DFT results

Calculations on quadruple perovskite Mn4Cu3CaO12 [Im-3] with r²SCAN yield a maximum atomic magnetic moment μ_max of 2.42 Bohr magnetons and a saturation magnetisation μ_0M_s of 0.57 T.

With r²SCAN, we obtain for umangite (Cu3Se2) (remark: the magnetic order is undecided) a maximum atomic magnetic moment μ_max of 0.12 Bohr magnetons, a saturation magnetisation μ_0M_s of 0.07 T, an unsigned degree of spin polarisation at EF of 25 % and a lowest energy among non-FM spin configurations, referenced to FM of 2 meV per magnetic atom.

With r2SCAN+U+rVV10, we obtain for YMoO3 [Pnma] a maximum atomic magnetic moment μ_max of 1.66 Bohr magnetons, a saturation magnetisation μ_0M_s of 0.00 T and a lowest energy among non-FM spin configurations, referenced to FM of -64 meV per magnetic atom.

With r²SCAN, we obtain for MnAl5 [P-62m] a maximum atomic magnetic moment μ_max of 2.89 Bohr magnetons, a saturation magnetisation μ_0M_s of 0.00 T, an unsigned degree of spin polarisation at EF of 0.00 % and a lowest energy among non-FM spin configurations, referenced to FM of -199 meV per magnetic atom.

With r²SCAN, we obtain for Mn2CaAs2 [P-3m1] a maximum atomic magnetic moment μ_max of 4.05 Bohr magnetons, a saturation magnetisation μ_0M_s of 0.00 T and a lowest energy among non-FM spin configurations, referenced to FM of -328.9 meV per magnetic atom.

Calculations on Ga3Co6Mn6Ge [R-3m] with r²SCAN (remark: the magnetic order is undecided) yield a maximum atomic magnetic moment μ_max of 3.35 Bohr magnetons, a saturation magnetisation μ_0M_s of 0.72 T, an unsigned degree of spin polarisation at EF of 40 % and a lowest energy among non-FM spin configurations, referenced to FM of -86.1 meV per magnetic atom.

Calculations on MoHfN2 [P4/mmm] with r²SCAN yield a maximum atomic magnetic moment μ_max of 1.08 Bohr magnetons, a saturation magnetisation μ_0M_s of 0.00 T, an unsigned degree of spin polarisation at EF of 0.00 % and a lowest energy among non-FM spin configurations, referenced to FM of -101 meV per magnetic atom.

Calculations on V5Se8 [C2/m] with r2SCAN+rVV10 yield a maximum atomic magnetic moment μ_max of 1.86 Bohr magnetons, a saturation magnetisation μ_0M_s of 0.41 T, an unsigned degree of spin polarisation at EF of 100 % and a lowest energy among non-FM spin configurations, referenced to FM of 12 meV per magnetic atom.

Calculations on MnAg6F12 [R-3] with r²SCAN yield a maximum atomic magnetic moment μ_max of 2.51 Bohr magnetons, a saturation magnetisation μ_0M_s of 0.04 T, an unsigned degree of spin polarisation at EF of 100 % and a lowest energy among non-FM spin configurations, referenced to FM of 38 meV per magnetic atom.

Calculations on antiperovskite Mn3PtN [Pm-3m] with r²SCAN yield a maximum atomic magnetic moment μ_max of 3.39 Bohr magnetons, a saturation magnetisation μ_0M_s of 0.00 T, an unsigned degree of spin polarisation at EF of 0.00 % and a lowest energy among non-FM spin configurations, referenced to FM of -109 meV per magnetic atom.

With r2SCAN+U, we obtain for V3BaO8 [P2_1/m] a maximum atomic magnetic moment μ_max of 0.68 Bohr magnetons, a saturation magnetisation μ_0M_s of 0.00 T and a lowest energy among non-FM spin configurations, referenced to FM of -2 meV per magnetic atom.

Calculations on V3TiO9 [C2/m] with r2SCAN+U (remark: the magnetic order is undecided) yield a maximum atomic magnetic moment μ_max of 0.68 Bohr magnetons, a saturation magnetisation μ_0M_s of 0.07 T, an unsigned degree of spin polarisation at EF of 56 % and a lowest energy among non-FM spin configurations, referenced to FM of 0.0 meV per magnetic atom.

With r²SCAN, we obtain for Ir3Ba2O8 [P-1] a maximum atomic magnetic moment μ_max of 0.46 Bohr magnetons and a saturation magnetisation μ_0M_s of 0.18 T.

With r²SCAN, we obtain for Al3CoY3 [Cmcm] a maximum atomic magnetic moment μ_max of 1.58 Bohr magnetons, a saturation magnetisation μ_0M_s of 0.00 T, an unsigned degree of spin polarisation at EF of 0.00 % and a lowest energy among non-FM spin configurations, referenced to FM of -4 meV per magnetic atom.

With r²SCAN, we obtain for RuMgO4 [P2/c] a maximum atomic magnetic moment μ_max of 0.82 Bohr magnetons, a saturation magnetisation μ_0M_s of 0.00 T and a lowest energy among non-FM spin configurations, referenced to FM of -55 meV per magnetic atom.

Calculations on Al2Cu4Ce [I4/mmm] with r²SCAN yield a maximum atomic magnetic moment μ_max of 0.72 Bohr magnetons, a saturation magnetisation μ_0M_s of 0.00 T and an unsigned degree of spin polarisation at EF of 0.00 %.

Calculations on FeSiB [Pnnm] with r²SCAN yield a maximum atomic magnetic moment μ_max of 1.54 Bohr magnetons, a saturation magnetisation μ_0M_s of 0.00 T and an unsigned degree of spin polarisation at EF of 0.00 %.

With r²SCAN, we obtain for Sn3FeMn2 [Cmmm] a maximum atomic magnetic moment μ_max of 3.32 Bohr magnetons, a saturation magnetisation μ_0M_s of 0.00 T, an unsigned degree of spin polarisation at EF of 0.00 % and a lowest energy among non-FM spin configurations, referenced to FM of -8 meV per magnetic atom.

Calculations on W3MnB3 [Cmcm] with r²SCAN (remark: the magnetic order is undecided) yield a maximum atomic magnetic moment μ_max of 1.84 Bohr magnetons, a saturation magnetisation μ_0M_s of 0.30 T, an unsigned degree of spin polarisation at EF of 1 % and a lowest energy among non-FM spin configurations, referenced to FM of 1 meV per magnetic atom.

Calculations on Co2Mn3 [P4_132] with r²SCAN yield a maximum atomic magnetic moment μ_max of 3.83 Bohr magnetons, a saturation magnetisation μ_0M_s of 1.91 T, an unsigned degree of spin polarisation at EF of 21 % and a lowest energy among non-FM spin configurations, referenced to FM of -26 meV per magnetic atom.

Calculations on YMn8Fe4 [Cm] with r²SCAN yield a maximum atomic magnetic moment μ_max of 3.58 Bohr magnetons, a saturation magnetisation μ_0M_s of 0.09 T, an unsigned degree of spin polarisation at EF of 11 % and a lowest energy among non-FM spin configurations, referenced to FM of -165 meV per magnetic atom.

With r2SCAN+U, we obtain for V2MgO5 [Pmmn] a maximum atomic magnetic moment μ_max of 0.72 Bohr magnetons, a saturation magnetisation μ_0M_s of 0.00 T and a lowest energy among non-FM spin configurations, referenced to FM of -7 meV per magnetic atom.

In experiments on Co0.4Fe0.6 (alloy), the saturation magnetisation is 2.45 T (film, electrodeposited with boron reducer, as deposited). Calculations on Co2Fe3 [R-3m] with r²SCAN yield a maximum atomic magnetic moment μ_max of 3.00 Bohr magnetons, a saturation magnetisation μ_0M_s of 2.47 T, an unsigned degree of spin polarisation at EF of 38 % and a lowest energy among non-FM spin configurations, referenced to FM of 231 meV per magnetic atom.

Calculations on κ-Co3AlC [Pm-3m] with r²SCAN yield a maximum atomic magnetic moment μ_max of 0.99 Bohr magnetons, a saturation magnetisation μ_0M_s of 0.65 T, an unsigned degree of spin polarisation at EF of 5 % and a lowest energy among non-FM spin configurations, referenced to FM of 19 meV per magnetic atom.

Calculations on MnSc2O4 [Fd-3m] with r²SCAN yield a maximum atomic magnetic moment μ_max of 4.06 Bohr magnetons, a saturation magnetisation μ_0M_s of 0.00 T and a lowest energy among non-FM spin configurations, referenced to FM of -9 meV per magnetic atom.

With r2SCAN+U, we obtain for Fe3MnBi4O12 [P1] a maximum atomic magnetic moment μ_max of 3.79 Bohr magnetons, a saturation magnetisation μ_0M_s of 0.04 T and a lowest energy among non-FM spin configurations, referenced to FM of -106 meV per magnetic atom.

Calculations on AuCuF5 [P-1] with r2SCAN+U yield a maximum atomic magnetic moment μ_max of 0.80 Bohr magnetons, a saturation magnetisation μ_0M_s of 0.00 T and a lowest energy among non-FM spin configurations, referenced to FM of -50 meV per magnetic atom.

In experiments on TaYbO4 (P2/c), the saturation moment per atom is 0.249 μB (M' monoclinic, powder, isothermal magnetization up to 14 T). Calculations on M'-type TaYbO4 with r²SCAN (remark: the magnetic order is undecided) yield a maximum atomic magnetic moment μ_max of 0.94 Bohr magnetons, a saturation magnetisation μ_0M_s of 0.16 T and a lowest energy among non-FM spin configurations, referenced to FM of 0.0 meV per magnetic atom.

With r²SCAN, we obtain for Ni2CrS4 [Imma] a maximum atomic magnetic moment μ_max of 2.56 Bohr magnetons, a saturation magnetisation μ_0M_s of 0.22 T and an unsigned degree of spin polarisation at EF of 69 %.

Calculations on KCuMg3V3O12 [C2/c] with r2SCAN+U yield a maximum atomic magnetic moment μ_max of 0.64 Bohr magnetons, a saturation magnetisation μ_0M_s of 0.00 T and a lowest energy among non-FM spin configurations, referenced to FM of -1 meV per magnetic atom.

Calculations on AlPt4Fe3 [Pmmm] with r²SCAN yield a maximum atomic magnetic moment μ_max of 3.29 Bohr magnetons, a saturation magnetisation μ_0M_s of 1.11 T, an unsigned degree of spin polarisation at EF of 57 % and a lowest energy among non-FM spin configurations, referenced to FM of 21 meV per magnetic atom.

With r²SCAN, we obtain for Sr2GdRuO6 [P21/c] a maximum atomic magnetic moment μ_max of 6.82 Bohr magnetons, a saturation magnetisation μ_0M_s of 0.00 T and a lowest energy among non-FM spin configurations, referenced to FM of -36 meV per magnetic atom.